Simulation summary

Calculations on Hg2B (P-3m1) with GGA-PBEsol (remark: without LO-TO splitting) yield a highest zone-center phonon of 515 cm⁻¹.
Calculations on Ag7Cu (Fmmm) with PET-OMAD-S (machine-learned potential) (remark: without LO-TO splitting) yield a highest zone-center phonon of 187 cm⁻¹.
Calculations on ScAgCuAl (F-43m) with GGA-PBEsol (remark: without LO-TO splitting) yield a highest zone-center phonon of 260 cm⁻¹.
With GGA-PBEsol, we obtain for Sr2CaSe3 (P-3m1) (remark: without LO-TO splitting) a highest zone-center phonon of 229 cm⁻¹.
Calculations on Ba2MgSe2Cl2 (I4/mmm) with BLYP (remark: without LO-TO splitting) yield a highest zone-center phonon of 246 cm⁻¹.
When P (orthorhombic A17 black phosphorus, Cmce) at ambient pressure is measured, the highest zone-centre phonon is 467 cm⁻¹ (Raman). With rVV10, we obtain for white P (P-1) (at 1.5 GPa) (remark: without LO-TO splitting) a highest zone-center phonon of 584 cm⁻¹.
With GGA-PBEsol, we obtain for NaKPdH2 (I4mm) (remark: without LO-TO splitting) a highest zone-center phonon of 1748 cm⁻¹.
With PET-OMat-S (machine-learned potential), we obtain for B2 NiMn (Pm-3m) (+4.5% uniaxial strain along [001], other dimensions held) (remark: without LO-TO splitting) a highest zone-center phonon of 226 cm⁻¹.